Computed values

monoclinic As$_{4}$SeS$_{3}$Br$_{4}$ (space group Cm) was studied in PET-OMat-S+D3(BJ) (machine-learned potential) (remark: doubtful: it relaxed to a cell whose proportions differ from the given one's by over 8%), where its average volume per atom equals 25 A^3/atom.

monoclinic Si$_{5}$Ge$_{2}$CSn$_{2}$ (space group Cm) was studied in MACE-MPA-0 (machine-learned potential), where its average volume per atom equals 21 A^3/atom.

Within MACE-MPA-0 (machine-learned potential), orthorhombic BaSr$_{2}$InGaSn$_{2}$ (space group Imm2) is found to have an average volume per atom of 34 A^3/atom.

Within HISS, monoclinic Mg$_{4}$AuCu$_{2}$Ga (space group C2/m) is found to have an average volume per atom of 17 A^3/atom.

Within DFT (PBEsol), WAs2 (space group Cmc21) is found to have an average volume per atom of 17 A^3/atom.

monoclinic Pd$_{2}$NiTe$_{4}$ (space group C2/m) was studied in DFT (r2SCAN), where its average volume per atom equals 22 A^3/atom.

Within hybrid DFT (HSE06), triclinic Cu$_{3}$AgGe$_{2}$S$_{6}$ (space group P1) is found to have an average volume per atom of 19 A^3/atom.

perite (PbBiO$_{2}$Cl) was studied in DFT (r2SCAN), where its average volume per atom equals 20 A^3/atom. Experimentally, PbBiO2Cl (Cmcm) has a volume of 19.49 Å³/atom (diffraction).